{"compound": "tetragonal tin(II) fluoride", "method": "PET-MAD-S 1.6 (machine-learned potential)", "atomic volume [A^3/atom]": 18.0, "observed": "SnF2 (P212121): volume 18.11 Å³/atom (diffraction)"}
{"compound": "InGa3P3As", "space_group": "Amm2", "method": "GFN1-xTB (tight binding)", "atomic volume [A^3/atom]": 23.4}
{"compound": "InAl2N3", "space_group": "Cmc21", "method": "DFT (r2SCAN)", "atomic volume [A^3/atom]": 12.0}
{"compound": "Al6AsP5", "space_group": "Cm", "method": "DFT-PBEsol", "atomic volume [A^3/atom]": 20.9}